Computed values

DFT-r2SCAN gives VHI (P63/mmc) a magnetization M of 1.00 μ_B/atom.
DFT-PBE gives TiWN2 (P4/mmm) (remark: doubtful) an average electron speed at the Fermi level of 6.431 10⁵ m/s.
DFT-PBEsol predicts that cubic antiperovskite Ca₃PbO has a calculated energy band gap of 0.00 eV.
DFT-PBE predicts that orthorhombic Cr₄OSe₃Cl₄ (No. 25) (at the lattice parameters of Cr₄OS₃Cl₄) has a D(E) averaged from about 0.4 eV below to about 0.4 eV above E_F of 0.189 states/eV per atom, a spin polarization around the Fermi energy of 92.65 % and a maximum local spin moment of 3.394 Bohr magnetons.
MACE-MPA-0 (machine-learned potential) gives Al2NP (P3m1) a ΔE_f of -0.80 eV per atom.
DFT (LDA) predicts that trigonal PbGe₃ (No. 156) has a frequency of the lowest Γ-point optical mode (negative values denote imaginary frequencies) of 36.71 1/cm.
DFT-PBEsol gives tetragonal Sr₂HfPbO₆ (No. 123) (pressurized to 6 GPa) a bulk elastic modulus of 178 GPa.
PBE+D3(BJ) predicts that trigonal Mo₂SSe₂Te (No. 156) (under uniaxial strain of -2.25% in the [0001] direction, other dimensions fixed) has a mean NN distance of 2.516 angstrom, a minimum first-shell distance around S of 2.422 angstrom and a maximum distance from S to its first-shell neighbors of 2.422 angstrom.
PBEsol0 predicts that trigonal Sc₂Ge₂Se₅ (No. 164) has a calculated energy band gap of 1.81 eV.
HSEsol gives a two-dimensional structure of HfZrSeS₃O₂ (-1% equibiaxial in-plane strain) (remark: doubtful) an E_vac − E_CBM of 3.68 eV.
DFT-r2SCAN predicts that cubic Bi₂Ru₂O₇ (No. 227) ((110)-plane biaxial strain: -1.5%) has a ρ_calc of 9.082 g/cm³, a mean NN distance of 2.041 angstrom, a minimum first-shell distance around Ru of 1.971 angstrom, a maximum distance from Ru to its first-shell neighbors of 2.001 angstrom and a perpendicular strain ε_⊥ along the (110) normal of 1.164 %.
rev-vdW-DF2 predicts that orthorhombic SiSe₂ (No. 72) ((100)-plane biaxial strain: +1.5%) has a V/N of 28.2 Å^3/atom. When unstrained SiSe2 (Ibam) is measured, the volume is 28.25 Å³/atom (diffraction).
DFT-PBEsol gives tetragonal ZnGa₂GeO₆ (No. 87) an a-axis lattice constant of 5.659 angstrom, a lattice parameter c of 6.782 angstrom, a ρ_calc of 5.711 g/cm³ and a mean NN distance of 1.880 angstrom.
DFT-PBEsol predicts that hexagonal Ba₂Cu₂PSb (No. 187) ((0001)-plane biaxial strain: +2%) has an a-axis lattice constant of 4.434 angstrom, a lattice parameter c of 9.178 angstrom, a ρ_calc of 5.892 g/cm³, a mean NN distance of 2.824 angstrom, a minimum first-shell distance around Cu of 2.560 angstrom and a maximum distance from Cu to its first-shell neighbors of 2.560 angstrom.
DFT-r2SCAN gives MgPd6Au (P4/mmm) a D(E) averaged from about 0.2 eV below to about 0.2 eV above E_F of 0.972 states/eV per atom.
WC gives orthorhombic Ti₃CN₂ (No. 71) ((010)-plane biaxial strain: +1.2%) a D(E) averaged from about 0.2 eV below to about 0.2 eV above E_F of 0.368 states/eV per atom.